Calculated properties

GFN1-xTB (tight binding) predicts that W₆ZnSiSe₆ (P6̄, hexagonal) has a D(E) averaged from about 0.4 eV below to about 0.4 eV above EF of 0.104 states/eV per atom. MACE-MPA-0 (machine-learned potential) predicts that potassium metaniobate (KNbO₃) (Pm3̄m, cubic) (ε_biax = -2% in the (001) plane) has an atomic volume of 12.9 A^3/atom. As measured, unstrained KNbO3 (P4mm) has a volume of 12.98 Å³/atom (diffraction). r2SCAN gives Hf₂N₂O (P2, monoclinic) a mass density of 10.76 g cm⁻³, a mean nearest-neighbor separation of 2.077 Å, a length of lattice vector a of 5.753 Å, a unit-cell edge length b of 5.411 Å, a lattice constant c of 7.979 Å and a cell angle beta (conventional cell) of 94.59 deg. SevenNet-0 (machine-learned potential) gives Ti3Pb (P63/mmc) (+2.4% biaxial strain in the (0001) plane) an atomic volume of 19.2 A^3/atom. r2SCAN predicts that β′-AgZn (Pm-3m) (remark: without LO-TO splitting) has a highest-frequency Γ mode without LO–TO splitting of 157 1/cm. r2SCAN gives PdCu₃InBi (P6̄m2, hexagonal) (pressurized to 4 GPa) (remark: doubtful) a D(E) averaged from about 0.2 eV below to about 0.2 eV above EF of 0.313 states/eV per atom. r2SCAN predicts that HfZr2TiO8 (C222) (+1.6% uniaxial strain along [001], other dimensions held) (remark: without LO-TO splitting) has a highest-frequency Γ mode without LO–TO splitting of 799 1/cm. WC gives LiAgCl₂ (P4/mmm, tetragonal) a theoretical minimum direct band gap of 3.577 eV.